DFT results

CdZrNi$_2$ (P4/mmm)
functional: DFT (PBEsol)
V/N: 15 Å³/atom

Bi2H2ClI3 (P3m1)
functional: r2SCAN+D3(BJ)
harmonic mean of the directional hole effective masses: 0.187 m_e

CsSnTe3 (P-1)
functional: TASK
remark: doubtful
harmonic mean of the directional hole effective masses: 0.812 m_e

Sn$_3$Si$_2$C$_3$ (Fmm2), in the Ge$_3$Si$_2$C$_3$ lattice
functional: DFT-LDA
density of states within about 0.2 eV of the Fermi energy: 0.092 states/eV per atom

Mg$_2$TiZn$_6$ (P6/mmm)
functional: BEEF-vdW
heat of formation: -0.1 eV/atom

chalcopyrite zinc germanium diphosphide (I$\bar{4}$2d), (110) biaxial strain, ε$_∥$ = +1%, ε$_⊥$ = 0
functional: SevenNet-0 (machine-learned potential)
remark: without LO-TO splitting
highest phonon wavenumber at q = 0 (without LO–TO splitting): 301 cm^-1
lab value: unstrained ZnGeP2 (I-42d): highest zone-centre phonon = 399 cm⁻¹ (optical phonon spectroscopy)

MnCuPt$_8$ (P4/m)
functional: MACE-MPA-0 (machine-learned potential)
remark: not the ground state
incompressibility: 222 GPa

Sr2Mg3CdIn2Sn2 (C2)
functional: DFT (PBEsol)
V/N: 27 Å³/atom

WMoSn (I4/mmm), (001)-plane biaxial strain: +0.5%
functional: r2SCAN meta-GGA
remark: without LO-TO splitting
highest phonon wavenumber at q = 0 (without LO–TO splitting): 252 cm^-1

CdPb$_3$Ga$_4$O$_{10}$ (P1)
functional: DFT (PBEsol)
lowest zone-centre optic mode frequency (negative when imaginary): 40.13 cm^-1
average electronic part of the relative permittivity: 5.053
zero-frequency electronic refractive index (directional average): 2.248

KGaGeS$_4$ (I$\bar{4}$)
functional: r2SCAN meta-GGA
conduction-band effective mass: 0.54 m_e

LaO2 (Amm2)
functional: DFT (PBEsol)
V/N: 15 Å³/atom

Mg$_2$HfZr$_7$Zn$_2$ (I4mm)
functional: r2SCAN+SOC
density of states within about 0.4 eV of the Fermi energy: 0.802 states/eV per atom

TlHHfF$_6$ (P1)
functional: WC
calculated smallest direct gap: 5.823 eV

KInS (P21/m)
functional: PET-OMat-S+D3(BJ) (machine-learned potential)
heat of formation: -0.8 eV/atom

ZrAl2Si (I4/mmm)
functional: PET-OMAD-S (machine-learned potential)
heat of formation: -0.5 eV/atom

monoclinic Cu2SiS3 (Cc), +1.8% shear strain between [010] and [100]
functional: DFT (PBEsol)
lowest zone-centre optic mode frequency (negative when imaginary): 68.83 cm^-1

CuAl2-type Ta$_2$Ni, (001)-plane biaxial strain: +3%
functional: DFT (PBEsol)
density of states within about 0.2 eV of the Fermi energy: 0.960 states/eV per atom
elastic strain energy: 35.17 meV atom⁻¹
mean in-plane stress σ$_∥$ (positive = tensile): 11.76 GPa

KInO$_2$ (Pna2$_1$)
functional: r2SCAN meta-GGA
heat of formation: -1.7 eV/atom

WVSe$_2$Te$_2$ (P3m1)
functional: PBEsol+DMFT
largest persistent d-electron local moment in the paramagnet: 0.703 Bohr magnetons
max. d-shell μ$_{inst}$: 1.956 Bohr magnetons
quasiparticle mass enhancement 1/Z: 1.684

Zr$_6$WPt (I4/mmm)
functional: DFT (PBEsol)
lowest zone-centre optic mode frequency (negative when imaginary): 98.46 cm^-1

Ga$_4$AlP$_2$As$_3$ (R3m)
functional: HSE06 hybrid DFT
V/N: 22 Å³/atom

Cu4SnAs10 (R3m)
functional: PET-OMat-S (machine-learned potential)
remark: without LO-TO splitting
highest phonon wavenumber at q = 0 (without LO–TO splitting): 259 cm^-1

CuAu-ordered copper aluminum selenide
functional: r2SCAN+D3(BJ)
lowest zone-centre optic mode frequency (negative when imaginary): 51.56 cm^-1